compound  symmetry  case  observed  theory  remark  volume [Å³ per atom]
LiMgGa2Ge2  P3m1, No. 156  -  -  AM05  -  18.2
ScGe2TaO6  P4/mmm, No. 123  -  -  PBEsol  -  12.7
CaMgHf2P4  P4/mmm, No. 123  -  -  r2SCAN  -  19.3
β-tin(IV) nitride  P63/m, No. 176  -  -  PBE  -  17.2
ordered MgS0.5Se0.5  P4/mmm, No. 123  uniaxial strain ε = +0.75% along [110]  -  r2SCAN  -  19.0
ordered Sn1.5Ge0.5C  P3m1, No. 156  -  -  r2SCAN  -  20.5
GaAl2BAs4  Cm  +1.6% uniaxial strain along [100]  -  PBEsol  -  20.5
CaCuH3  Pm-3m  -  -  PBEsol  -  9.0
KMnBO3  P63/mmc, No. 194  -  -  PBE+U  -  12.3
Cu2PbNP  P4/mmm  at 6 GPa  -  PBE  -  15.3
ZrTaNb4N6  P3m1, No. 156  +0.75% isotropic strain within the (0001) plane  -  PBEsol  -  10.7
Mg2CdZnO4  Pm  -  -  AM05  -  13.1
YHfZr3AlN2  P3m1, No. 156  at a pressure of 15 GPa  -  PBEsol  -  15.7
Cu3AsS4  Pmn21, No. 31  +1% isotropic strain within the (001) plane  unstrained Cu3AsS4 (Pmn21): volume = 18.46 Å³/atom (diffraction)  PET-OMat-S (machine-learned potential)  -  18.9
Li4SrSe2Br2  P4/mmm, No. 123  uniaxial strain ε = -1.5% along [110]  -  PBE  -  25.9
NaBiS2 (sodium bismuth sulfide)  R-3m, No. 166  at a pressure of 4.5 GPa  -  MACE-MPA-0 (machine-learned potential)  -  22.3
Sr4ScNbSe8  C2/m, No. 12  at a pressure of 2 GPa  -  PBE  -  28.1
TiVO4  I-4m2, No. 119  at a pressure of 16 GPa  -  PBE  -  10.3
ordered AlTa0.5Nb0.5O4  Immm, No. 71  -  -  r2SCAN  -  10.3
half-Heusler hafnium nickel tin  F-43m, No. 216  -  volume = 18.76 Å³/atom (diffraction)  PET-MAD-S 1.6 (machine-learned potential)  -  18.6
Ru9Pt  P-6m2, No. 187  at a pressure of 4.5 GPa  -  GFN1-xTB (tight binding)  -  14.2
MnBi (manganese bismuth)  P63/mmc, No. 194  at a pressure of 6 GPa  MnBi (P63/mmc) at ambient pressure: volume = 24.50 Å³/atom (diffraction)  revTPSS  -  20.5
Ga4Al2P5As  Pmm2  -  -  PET-MAD-S 1.6 (machine-learned potential)  -  20.7
ordered W0.5Mo0.5Se2  P-3m1, No. 164  -  -  rev-vdW-DF2  -  20.6
RbVGe3O8  Cm  -  -  PBE+U  -  11.6
GeTe (germanium monotelluride)  P63/mmc, No. 194  -  GeTe (Fm-3m): volume = 27.27 Å³/atom (diffraction)  PW91  -  27.8
ordered Sn0.25Ge0.25Si0.5O2  Cmm2, No. 35  -3% isotropic strain within the (001) plane  -  PBE  -  9.2
L10 NiFe  P4/mmm, No. 123  +1% isotropic strain within the (001) plane  unstrained NiFe (P4/mmm): volume = 11.49 Å³/atom (diffraction)  PBE  -  11.6
Mg3ZnO4  P4/mmm  -4.5% uniaxial strain along [001]  -  PBEsol  -  9.3
CoSi (cobalt monosilicide)  F-43m, No. 216  -  -  GFN1-xTB (tight binding)  -  17.4
Au2CoSn  Fm-3m, No. 225  -  -  PBEsol  not the ground state  16.7
Hf3Zr3SiC2N3  Cm, No. 8  -  -  PBEsol  -  13.1